ScMn6Sn6 (space group P6/mmm) by DFT (PBE) → volume per atom 17.4 Å³/atom
HfZr₂Ti₃N₆ (space group P3m1), +1% isotropic strain within the (11-20) plane by DFT (PBE) → volume per atom 11.0 Å³/atom
LaRe₃Si₂ (space group P6/mmm), +3% isotropic strain within the (0001) plane by PET-OMAD-S (machine-learned potential) → volume per atom 17.5 Å³/atom
ordered InGa₀.₅Al₀.₅O₃ (space group P-6m2), +3% [11-20] uniaxial strain by MACE-MPA-0 (machine-learned potential) → volume per atom 11.7 Å³/atom
YSc₂N₃ (space group I4/mmm), +2.4% isotropic strain within the (001) plane by DFT (r2SCAN) → volume per atom 13.1 Å³/atom
ScNbC₂ (space group R-3m) by MACE-MPA-0 (machine-learned potential) → volume per atom 12.0 Å³/atom
ε-Cu₃Sn (space group Pmmn) by DFT (PBEsol) → volume per atom 13.8 Å³/atom [lab value: volume = 14.05 Å³/atom (diffraction)]
MgFeO₃ (space group R-3) by DFT (PBE) → volume per atom 9.7 Å³/atom
Ta₂SbVO₁₀ (space group Pm), 5 GPa by SevenNet-0+D3(BJ) (machine-learned potential) → volume per atom 11.7 Å³/atom
RbIn₃Se₂ (space group P6/mmm) by DFT (r2SCAN) → volume per atom 29.4 Å³/atom
CsPbBr₃ (space group Amm2) by DFT (PBE) → volume per atom 42.0 Å³/atom [lab value: CsPbBr3 (Pnma): volume = 39.66 Å³/atom (293 K, diffraction)]
Ni2GaAl (space group Fm-3m) by PET-OMat-S (machine-learned potential) → volume per atom 12.1 Å³/atom